Computed values

CeSi (space group Pnma, #62) | PBEsol | unit cell dimension a: 8.108 Å | b-axis lattice constant: 3.835 Å | cell length c: 5.728 Å | theoretical density: 6.273 g cm⁻³ | average nearest-neighbor distance ⟨d_NN⟩: 2.721 Å | shortest center-to-vertex distance in the Ce coordination polyhedron: 2.990 Å [experimental value: a = 8.301, b = 3.966, c = 5.965 Å (295 K, neutron powder diffraction, on the paper's own axes), density 5.67 g/cm³ (X-ray density)]
LiSe (space group Cmce, #64) | PBEsol (remark: doubtful: it relaxed to a cell whose proportions differ from the given one's by over 8%) | electron effective mass m*: 0.45 m_e
GaZnAg6 (space group P-6m2, #187), at 9 GPa | EV93 (remark: doubtful: the k-mesh, or the interpolation on it, may be too coarse) | density of states within about 0.2 eV of the Fermi energy: 0.271 states/eV per atom
Hf3Se4Te2 (space group C2/m, #12) | HSEsol | calculated smallest direct gap: 0.726 eV
In3Sc2BN6 (space group P3m1, #156) | PBEsol | electron effective mass m*: 0.37 m_e
FeScBC (space group P4/nmm, #129) | PBEsol | formation energy: -0.46 eV per atom
tetragonal HfSrO3, +1.5% uniaxial strain along [110] | GLLB-SC | electron effective mass m*: 0.68 m_e
SnTi (space group P63/mmc, #194) | PBEsol | density of states within about 0.2 eV of the Fermi energy: 0.412 states/eV per atom
UBC (space group Cmcm, #63), +1.6% biaxial strain in the (001) plane | PBEsol+SOC | density of states within about 0.2 eV of the Fermi energy: 1.431 states/eV per atom | strain energy: 8.809 meV atom⁻¹ | average of the two in-plane principal stresses (tension taken as positive): 7.156 GPa
2H delafossite AlAgO2, +2.4% shear strain between [11-20] and [1-100] | PET-OMat-S (machine-learned potential) | strain energy: 2.108 meV atom⁻¹ | τ_shear: 2.467 GPa
PbBa2Te3 (space group P-3m1, #164), -2% biaxial strain in the (0001) plane | TPSS | electron effective mass m*: 0.44 m_e
In2Ag3 (space group Fddd, #70) | PBEsol | formation energy: 0.02 eV per atom
calcite-type FeBO3, -1% uniaxial strain along [0001] | r2SCAN | volume per atom: 8.9 Å³/atom [experimental value: unstrained FeBO3 (R-3c): volume 8.95 Å³/atom (diffraction)]
MgLa2TiO6 (space group R-3) | GW (G₀W₀@HSE06) | calculated VBM–CBM gap: 5.77 eV
Pb4H6Cl10Si4 (space group P-1), -3.6% uniaxial strain along [100] | HSE06+D3(BJ) | calculated VBM–CBM gap: 2.98 eV
NbInO4 (space group P2/c, #13), -0.8% uniaxial strain along [100] | r2SCAN-L | calculated smallest direct gap: 3.516 eV
CdZn2Y2 (space group P4/mbm, #127) | HSE06 | calculated VBM–CBM gap: 0.00 eV
SnHf2GeO8 (space group Pmmn, #59) | SevenNet-0 (machine-learned potential) | volume per atom: 12.0 Å³/atom
TaLiTe2 (space group P63/mmc, #194) | r2SCAN (remark: without LO-TO splitting) | ω_max(Γ): 343 cm^-1
Ni4ZrMg (space group F-43m, #216) | EAM (force field) | polycrystalline longitudinal elastic wave velocity v_l: 5.628 km s⁻¹ | isotropic aggregate V_S: 2.875 km s⁻¹ | Θ_D (elastic): 398.9 K
In3Ga3PSb5 (space group Pm), +0.8% uniaxial strain along [001] | r2SCAN | strain energy: 0.518 meV atom⁻¹ | uniaxial tensile stress (negative in compression): 0.719 GPa
BS (space group P-3m1, #164) | HSE06+D3(BJ) | calculated VBM–CBM gap: 3.02 eV [experimental value: BS (rhombohedral (r-BS), R-3m): optical gap 3.1 eV (powder, absorption onset at 400 nm, p-type, UV-vis absorption)]
gamma′-Co3Ti, -1.5% uniaxial strain along [111] | EAM (force field) | strain energy: 2.026 meV atom⁻¹ | uniaxial tensile stress (negative in compression): -3.437 GPa
CuNiCo5 (space group I4mm, #107) | BEEF-vdW | magnetization M: 1.23 μ_B/atom